Au2ZnGeS4 (space group I-42m), on the lattice of Ag2ZnGeS4 by DFT-PBEsol -> theoretical energy band gap 0.0 eV
Ti3Sn2S5Se5 (space group P3m1), at 8 GPa by HSE12 (remark: doubtful) -> theoretical energy band gap 0.2 eV
trigonal MgTlBiCl6 (space group P312, #149), ε_biax = +2.4% in the (11-20) plane, all other strains zero by RS-DDH -> theoretical energy band gap 5.7 eV
tetragonal W3Cu2 (space group I4/mmm, #139) by DFT-HSE06 -> theoretical energy band gap 0.0 eV
alpha-calcium metal, +3% [111] uniaxial strain by DFT-HSE06 -> theoretical energy band gap 0.0 eV [experiment: unstrained Ca (Fm-3m): band gap = 0 eV (a metal, no gap)]
tetragonal ZrTiSi (space group I4/mmm, #139), (001) biaxial strain, ε = -1.2% by DFT-PBEsol -> theoretical energy band gap 0.0 eV
orthorhombic MgHg2SSe2 (space group Immm, #71), same cell size and shape as MgCd2SSe2 by DFT-HSE06 -> theoretical energy band gap 0.0 eV
monoclinic ZnGe4O9 (space group C2, #5) by DFT-HSE06 -> theoretical energy band gap 4.0 eV